1. GdMnSi (P4/nmm), +1% biaxial strain in the (100) plane: DFT-PBEsol volume 18.1 Å³ per atom
2. Cd4STe3 (P-43m): DFT-r2SCAN (remark: doubtful) volume 32.6 Å³ per atom
3. triclinic C10H6Cl2N2S2 (No. 2), P = 3 GPa: PBEsol+D3(BJ) volume 10.2 Å³ per atom; vs measured: C10H6Cl2N2S2 (P-1) at ambient pressure: volume = 12.72 Å³/atom (153 K, diffraction)
4. monoclinic Zn3CdHgSeTe4 (No. 6), uniaxial [010] strain of -3%: SevenNet-l3i5 (machine-learned potential) volume 30.7 Å³ per atom
5. MgRh5P (P4/mmm): DFT-PBEsol volume 14.0 Å³ per atom
6. orthorhombic barium iron cobalt phosphide (BaFeCoP2) (No. 22): SevenNet-l3i5 (machine-learned potential) volume 18.0 Å³ per atom
7. stannite-type Cu2HgSnS4, biaxial ε∥ = -2%, (001) plane: DFT-r2SCAN volume 21.0 Å³ per atom
8. tetragonal intermetallic Nb2MoRu (No. 123): DFT (LDA) volume 15.5 Å³ per atom